Calculations on orthorhombic PdHfSi in #62 with DFT (PBEsol) yield an atomic volume of 15.9 A^3/atom. In experiments on it, the volume is 16.05 Å³/atom (diffraction). Calculations on rhombohedral Al₂InScO₆ in #146 with hybrid DFT (HSE06) (remark: doubtful: it includes the strain energy of another functional's geometry) yield an excess enthalpy over a mechanical mixture of R3c ScAlO₃ and R3c InAlO₃ of 3.289 meV/atom. With DFT (r2SCAN), we obtain for orthorhombic IrRuO₄ (010) in #65 (slab thickness = 12.6 Å) a DOS within ~0.2 eV of EF of 0.537 states/eV per atom. Calculations on monoclinic Al₃Ni (010) in #12 (slab thickness = 4.2 Å) with PET-OMat-S (machine-learned potential) yield a γ_surf of 1.21 J/m^2. Calculations on neutral antisite titanium on the calcium sublattice (Ti(Ca)) in cubic perovskite TiCaO₃ (40-atom host supercell) with PBE0+D3(BJ) yield a computed highest occupied to lowest unoccupied eigenvalue gap of 2.099 eV and a maximum local spin moment of 1.680 μ_B. With DFT (PBE), we obtain for the (11-20) surface of PdNiAl3 in P3m1 (8.1 Å film) a DOS within ~0.2 eV of EF of 0.384 states/eV per atom. Calculations on hexagonal Hf₃CN₂ (101̄0) in #182 (slab thickness = 9.4 Å) with DFT (PBEsol) yield a WF of 3.82 eV. Calculations on the (001) surface of Ni2Cu3 in C2/m (8.0 Å film) with DFT (PBEsol) (remark: doubtful) yield a DOS within ~0.2 eV of EF of 1.066 states/eV per atom. With DFT (LDA), we obtain for tetragonal ordered Mg₀.₅Zn₀.₅Ag₃ in #123 a DOS within ~0.4 eV of EF of 0.284 states/eV per atom. Calculations on orthorhombic Zn₃CdMgSe₅ (100) in #44 (slab thickness = 4.1 Å) with HSEsol yield an EA of 3.26 eV. With DFT (PBEsol), we obtain for neutral antisite antimony on the aluminum sublattice (Sb(Al)) in rhombohedral ordered In₀.₅Al₀.₅Sb in #160 (28-atom host supercell) an average outward breathing displacement of the defect's nearest neighbours of 0.235 Å and a maximum atomic displacement in the host lattice of 0.307 Å. Calculations on trigonal Sc₂YN₃ (101̄0) in #164 (slab thickness = 5.6 Å) with DFT (PBEsol) yield a computed energy band gap of 0.00 eV. Calculations on orthorhombic IrRhO₄ (100) in #65 (slab thickness = 12.8 Å) with DFT (PBE) yield a DOS within ~0.2 eV of EF of 0.712 states/eV per atom. With hybrid DFT (HSE06), we obtain for chalcopyrite-type SnZnSb₂ (110) (slab thickness = 4.5 Å) an ionization potential of 5.20 eV. With rev-vdW-DF2, we obtain for a nanosheet of monoclinic WTaS₄ in #6 (layer count 1) a WF of 6.04 eV. With DFT (PBEsol), we obtain for monoclinic Cd₃MgSe₂TeS in #6 an atomic volume of 28.1 A^3/atom. With PET-OMat-S (machine-learned potential), we obtain for the (100) surface of NiCu2 in Immm (6.2 Å film) a γ_surf of 1.95 J/m^2. With DFT (r2SCAN), we obtain for a thin film exposing the (111) face of In₃Y (slab thickness of about 11 Å) a WF of 4.03 eV. With MACE-MPA-0 (machine-learned potential), we obtain for tetragonal TaLiO₃ in #127 an atomic volume of 11.7 A^3/atom. Measurements on TaLiO3 (R3c) find a volume of 10.56 Å³/atom (diffraction). With PET-MAD-S 1.6 (machine-learned potential), we obtain for tetragonal YLaSi in #139 (remark: without LO-TO splitting) a highest phonon wavenumber at q = 0 (without LO–TO splitting) of 249 cm-1. With DFT (PBE), we obtain for rhombohedral NbZr₂Hf₂N₅ in #160 a lattice parameter along the a axis of 3.217 Å and a lattice parameter c of 39.19 Å. Calculations on a nanosheet of orthorhombic ordered MoSe₀.₅Te₁.₅ in #31 (layer count 1) with vdW-DF-C09 yield a ΔEf of -0.21 eV per atom. Calculations on scandium-site zirconium (Zr(Sc)) in B2 AlSc (1 out of 16) with DFT (PBEsol) yield a DOS within ~0.4 eV of EF of 0.515 states/eV per atom. Calculations on a nanosheet of hexagonal ordered InSe₀.₅S₀.₅ in #186 (2L) with HSE06@PBE (remark: doubtful) yield an EA of 4.27 eV. Calculations on rhombohedral Zn₄HgCd₃Se₈ in #160 with MACE-MPA-0 (machine-learned potential) yield a θD from elastic constants of 195.9 K. With DFT (r2SCAN), we obtain for orthorhombic Zn₂MgO₃ (010) in #44 (slab thickness = 4.9 Å) a γ_surf of 1.20 J/m^2. With SCAN, we obtain for cubic ZnSe (110) (slab thickness = 10.0 Å) an EA of 3.63 eV. Experimentally, it has an electron affinity of 4.12 eV ((110) face, photoemission ionisation energy minus band gap). Calculations on a thin film exposing the (100) face of Ni₅Pd (around 8 Å thick, {110} surface in the parent cubic setting, substitutional Co on the outermost Ni sites) with DFT (PBE) yield a DOS within ~0.2 eV of EF of 1.304 states/eV per atom, a spin polarisation in the vicinity of the Fermi level of -77.20 % and a maximum local spin moment of 1.949 μ_B. Calculations on N substituting for O (site 2 of 5) in ZnPb2SnO5 in P3m1 (1 in 20) with rev-vdW-DF2 yield a lattice parameter along the a axis of 3.347 Å, a lattice parameter c of 14.62 Å, an average bond length at the dopant site (3 nearest neighbors) of 2.170 Å and a change in cell volume per atom of -1.644 %. With WC, we obtain for θ-Al₂O₃ (100) (slab thickness = 22.9 Å) (remark: doubtful: it includes the strain energy of another functional's geometry) a γ_surf of 0.99 J/m^2. Experimentally, Al2O3 (phase not stated) has a mean surface energy of 0.905 J/m² (face). With hybrid DFT (HSE06), we obtain for monoclinic InAl₄P₃Sb₂ in #8 (remark: doubtful: it includes the strain energy of another functional's geometry) an excess enthalpy over a mechanical mixture of Cm In₅P₃Sb₂ and Cm Al₅P₃Sb₂ of 10.30 meV/atom. With rev-vdW-DF2, we obtain for a sheet of Sn2GeSe6 in C2/m (1 layer) an ionization potential of 5.98 eV.